Computed values

Calculations on TaPt (Cmcm) with GGA-PBE yield a bulk modulus B of 236 GPa. Calculations on Mn2AsBr (P-3m1, No. 164) with r²SCAN+U+rVV10 yield a cell volume per atom of 22.6 Å³ per atom. With GGA-PBE, we obtain for Os3Ir (P63/mmc) a density of 22.14 g/cc, a cohesive energy of 8.15 eV per atom and an electronic DOS g(EF) of 0.65 per eV per atom. With r²SCAN+rVV10, we obtain for HgGa2Te4 (C2/m) a formation enthalpy of -0.30 eV per atom. With r²SCAN, we obtain for Na2ZnH4 (P21/m) a bulk modulus B of 18 GPa. With GGA-PBE, we obtain for KF3 (Im-3, No. 204) a density of 1.81 g/cc, an energy above the convex hull of competing phases of 240 meV/atom, a cohesive energy of 2.34 eV per atom and an electronic DOS g(EF) of 0.95 per eV per atom. With r²SCAN, we obtain for CsCrBr2Cl (P3_121, No. 152) a density of 4.39 g/cc, an energy above the convex hull of competing phases of 21 meV/atom, a cohesive energy of 3.19 eV per atom and an electronic DOS g(EF) of 0.18 per eV per atom. Calculations on Mn4SnBi3 (Pmm2, No. 25) with r²SCAN yield a formation enthalpy of -0.03 eV per atom. With r²SCAN, we obtain for NbWC (P4/nmm, No. 129) a magnetization M of 0.00 μB per atom. When HgF2 (Fm-3m) is measured, the bulk modulus is 94.4 GPa (powder, high-pressure X-ray diffraction). With r²SCAN, we obtain for HgF2 (Fm-3m, No. 225) a bulk modulus B of 105 GPa. With r²SCAN+U, we obtain for LiVSb2O7 (P-1, No. 2) a magnetization M of 0.00 μB per atom. With PBEsol+DMFT at 1200 K, paramagnetic, we obtain for Y2FeSnO7 (Imma, No. 74) (double counting: following, kelvin: 1200) a paramagnetic DMFT band gap of 0.0 eV, a max. long-lived local moment mz (DMFT, PM phase) of 3.8 μB and a highest DMFT-calculated instantaneous local moment along the quantization axis of 3.98 μB. With r²SCAN, we obtain for KNb2F6 (Cc, No. 9) a cell volume per atom of 13.6 Å³ per atom. With GGA-PBE, we obtain for CsNaSe (P213) a magnetization M of 0.00 μB per atom. With PBEsol+DMFT at 600 K, we obtain for NiPSe3 (C2/m, No. 12) a relative spectral weight of the magnetic ions at the poorer edge of that gap of 31 %. Calculations on PrOs4Si2 (P42/mnm) with GGA-PBE yield a cell volume per atom of 16.3 Å³ per atom. Calculations on NaLiCu2F6 (Pc, No. 7) with r²SCAN yield a magnetization M of 0.00 μB per atom. With HSE, we obtain for KLi2Sb (Fm-3m, No. 225) a calculated band-gap energy of 2.03 eV. Calculations on LiMnS2 (Pnnm, No. 58) with r²SCAN+rVV10 yield a largest atomic magnetic moment of 3.58 μB, a magnetization of 0.00 T and an E(lowest non-FM order) − E(FM) of -24 meV per magnetic atom. Calculations on LuOF (P4/nmm) with r²SCAN yield a calculated band-gap energy of 4.97 eV. Calculations on Tl2PbO2 (Pna21) with r²SCAN+rVV10 yield a cell volume per atom of 22.5 Å³ per atom. Calculations on Rb3SiF7 (P4/mbm) with PBE0 yield a calculated direct gap Eg^dir of 8.64 eV, a density of 3.68 g/cc and an energy above the convex hull of competing phases of 3 meV/atom. Calculations on AcOsO4 (Cmc2_1, No. 36) with r²SCAN yield a largest atomic magnetic moment of 1.13 μB, a magnetization of 0.00 T and an E(lowest non-FM order) − E(FM) of -219.3 meV per magnetic atom. With r²SCAN+rVV10, we obtain for RbIF4 (I4/mcm) a magnetization M of 0.00 μB per atom. Calculations on Tl2CdF4 (Pbam, No. 55) with HSE yield a calculated direct gap Eg^dir of 3.18 eV. Calculations on Sr3Ho4O9 (R32, No. 155) with r²SCAN yield a cell volume per atom of 15.9 Å³ per atom. With r²SCAN+U, we obtain for Cr3Si2O7 (P-3m1, No. 164) a magnetization M of 0.00 μB per atom. When UOTe (P4/nmm) is measured, the ordered moment is 2 μB (PbFCl type, for U). Calculations on UOTe (P4/nmm) with r²SCAN yield a largest atomic magnetic moment of 1.79 μB, a magnetization of 0.38 T, an abs((N_↑ − N_↓)/(N_↑ + N_↓)) at EF of 65 % and an E(lowest non-FM order) − E(FM) of 6 meV per magnetic atom. Calculations on LuBiSe3 (P2_1/m, No. 11) with r²SCAN+rVV10 yield a formation enthalpy of -1.24 eV per atom. Calculations on Sr3CoO5 (I4/mcm) with r²SCAN yield a density of 5.06 g/cc, an energy above the convex hull of competing phases of 12 meV/atom and a cohesive energy of 5.14 eV per atom. In experiments on ZrO2 (P21/c), the volume is 11.88 Å³/atom (diffraction). With GGA-PBE, we obtain for ZrO2 (Fd-3m, No. 227) a cell volume per atom of 31.2 Å³ per atom. Calculations on Na2LiAlH6 (Fm-3m) with r²SCAN yield a r2SCAN electronic dielectric constant of 3.32.